| Compound | Symmetry | Case | experiment | Theory | Remark | Result |
|---|---|---|---|---|---|---|
| KTlAu2I4 | I222 | -3.6% (010) biaxial strain, out-of-plane dimension fixed | - | DFT-PBEsol | doubtful | average electron effective mass 0.66 m0 |
| InGa4Al2As7 | R3m | - | - | MACE-MPA-0 (machine-learned potential) | without LO-TO splitting | ω_max(Γ) 336 cm^-1 |
| Ti2IrPtNi2Al2 | P-4m2 | - | - | BLYP | - | average DOS within approximately ±0.2 eV of the Fermi level 0.845 states/eV per atom |
| CrZn12 | Im-3 | - | - | SevenNet-l3i5 (machine-learned potential) | not the ground state | cell volume per atom 15.4 A^3/atom |
| MgFePdPt | Pmma | Pmma order with 100% unlike pairs | - | PET-OMat-S (machine-learned potential) | - | cell volume per atom 15.0 A^3/atom |
| γ-GaSe | R3m | +1% uniaxial strain along [11-20] | unstrained GaSe (R3m): band gap = 2.1 eV (Photoluminescence) | r2SCANh | - | calculated bandgap energy 1.87 eV |
| C8H6O2 | P21/c | - | - | HSE06+D3(BJ) | doubtful: the cell may not be fully relaxed | cell volume per atom 10.3 A^3/atom |
| PbGe2Si3N8 | Pm | - | - | MACE-MPA-0 (machine-learned potential) | - | lowest zone-center optical phonon frequency (negative if imaginary) 52.09 cm^-1 |